Computed values

HISS predicts that a two-dimensional crystal of MnO$_4$Pd (C2/m) (number of layers: 2) (remark: not the ground state) has a computed band gap of 3.7 eV.
GGA-PBEsol gives Mo$_2$NiRu$_3$ (P$\bar{6}$m2) a total magnetic moment per atom of 0.0 μB per atom.
GGA-PBEsol predicts that a (110) surface slab of AsCa$_2$PSn$_2$ (roughly 12 Å in thickness, outermost Ca sites occupied by Sr) has a DOS within ~0.2 eV of E$_F$ of 0.287 states/eV per atom.
r²SCAN gives Li$_2$O$_3$Si (Cmc2$_1$) a V/N of 10 Å³ per atom. Measurements on Li2O3Si (Cmc21) find a volume of 9.84 Å³/atom (diffraction).
vdW-DF predicts that Ba2LaRuO6 (P-1) (remark: not the ground state) has a largest single-site spin moment (m$_{max}$) of 1.895 μB. When it is measured, the ordered moment is 1.96 μB (powder, for Ru, neutron diffraction).
GGA-PBEsol gives a neutral Ga vacancy (next to 1 In and 3 Te) in a sheet of In2GaTeSe2 (36-atom cell, from the pure elements) an E$_f$ of 2.0 eV.
r2SCAN+D3(BJ) gives Sb$_\text{Ti}$ in GeO$_6$Ti$_2$ (P4$_2$/mnm) (sublattice concentration 1/8) a computed widest gap in the density of states around E$_F$ of 1.883 eV and a computed occupied-unoccupied gap of 0.000 eV.
GGA-PBEsol predicts that Ag$_5$I$_6$Li (P31m) has a bulk modulus B$_0$ of 28 GPa.
PBEsol+U predicts that Br$_\text{O}$ (site 1 of 3) in Mg$_3$O$_8$V$_2$ (Cmce) (sublattice concentration 1/16) has a total magnetic moment per cell of 1 μB and a largest single-site spin moment (m$_{max}$) of 0.979 μB.
PET-OMAD-S (machine-learned potential) predicts that ScZn$_2$Zr (Cmcm) has a bulk modulus B$_0$ of 93 GPa.
PET-OMat-S (machine-learned potential) gives Al$_2$N$_4$SnZn (Pm) a heat of formation of -0.7 eV atom⁻¹.
HSE03 gives In$_\text{Au}$ (site 2 of 2) in AgAu$_2$Sr$_5$ (Fmmm) (sublattice concentration 1/8) a DOS within ~0.4 eV of E$_F$ of 0.628 states/eV per atom.
r²SCAN predicts that V$_\text{S}^{0}$ (site 2 of 4) in a sheet of PS$_4$Sc (supercell size: 36 atoms) (remark: doubtful) has an EA of 4.5 eV.
MACE-MPA-0 (machine-learned potential) predicts that Ga$_\text{Cd}$ (site 3 of 4) in Cd$_4$Se$_7$TeZn$_4$ (P3m1) (sublattice concentration 1/12) has a substitution energy E$_{sub}$ of 0.1 eV.
PBE0 predicts that Cs3RbLi2Sb2 (Pm) (remark: doubtful: it includes the strain energy of another functional's geometry) has an excess enthalpy over a mechanical mixture of Cmcm Cs$_2$LiSb and Cmcm Rb$_2$LiSb of 2.1 meV atom⁻¹.
optB86b-vdW predicts that Al$_\text{Mo}$ in a sheet of MoNbS$_4$ (25% Al-doped, at an in-plane biaxial strain of +4%) has a vacuum work function of 6.2 eV.